CGeSc₃ (Pm3̄m, #221) by r²SCAN → average volume per atom 17.4 Å^3/atom
HORb (Cmc2₁, #36) by MACE-MPA-0 (machine-learned potential) → average volume per atom 16.8 Å^3/atom
MoO₆Ra₂Y (Fm3̄m, #225), -0.75% isotropic strain within the (001) plane by GGA-PBEsol → average volume per atom 14.7 Å^3/atom
Bi₃ScSe₆ (R3m, #160) by PET-OMat-S+D3(BJ) (machine-learned potential) → average volume per atom 27.2 Å^3/atom
Ca₃Cl₃P (Cmmm, #65) by PET-OMat-S (machine-learned potential) → average volume per atom 26.6 Å^3/atom; vs experiment: Ca3Cl3P (Pm-3m): volume = 26.22 Å³/atom (diffraction)
FeMgPt₂ (P4/mmm, #123), +0.5% isotropic strain within the (001) plane by SevenNet-l3i5 (machine-learned potential) (remark: doubtful: it relaxed to a cell whose proportions differ from the given one's by over 8%) → average volume per atom 14.4 Å^3/atom
Al₄LuNb (F4̄3m, #216) by rSCAN → average volume per atom 17.3 Å^3/atom
LaPbSOCl (Pm) by SevenNet-0+D3(BJ) (machine-learned potential) → average volume per atom 25.2 Å^3/atom
AuGaHf (F4̄3m, #216), +2% isotropic strain within the (001) plane by PET-OMat-S (machine-learned potential) → average volume per atom 20.8 Å^3/atom
Ag₂CdSe₄Sn (I4̄2m, #121), +3% isotropic strain within the (110) plane by r²SCAN → average volume per atom 28.9 Å^3/atom
Mg₂SrZn₂ (I4/mmm, #139) by MS-B86bl → average volume per atom 24.7 Å^3/atom
monoclinic HfO2 (P21/c), +3% uniaxial strain along [001] by OFR2 → average volume per atom 11.5 Å^3/atom; vs experiment: unstrained HfO2 (P21/c): volume = 11.53 Å³/atom (diffraction)
C38-type AlGeMn, +1% isotropic strain within the (110) plane by r²SCAN+rVV10 → average volume per atom 14.9 Å^3/atom; vs experiment: unstrained AlGeMn (P4/nmm): volume = 15.15 Å³/atom (diffraction)
ordered Si₀.₅Sn₀.₂₅Ge₀.₂₅ (Cc, #9) by WC → average volume per atom 23.8 Å^3/atom
CdZnHg2Se3Te (Cm) by Stillinger-Weber (force field) → average volume per atom 28.0 Å^3/atom
Hf₂O₆Ti (C2/m, #12) by SevenNet-l3i5 (machine-learned potential) → average volume per atom 13.8 Å^3/atom